According to PBE0, GaMo4S8 in F-43m has a mean atomic volume of 18 Å³ per atom. Experimentally, GaMo4S8 (F-43m) has a volume of 17.77 Å³/atom (diffraction).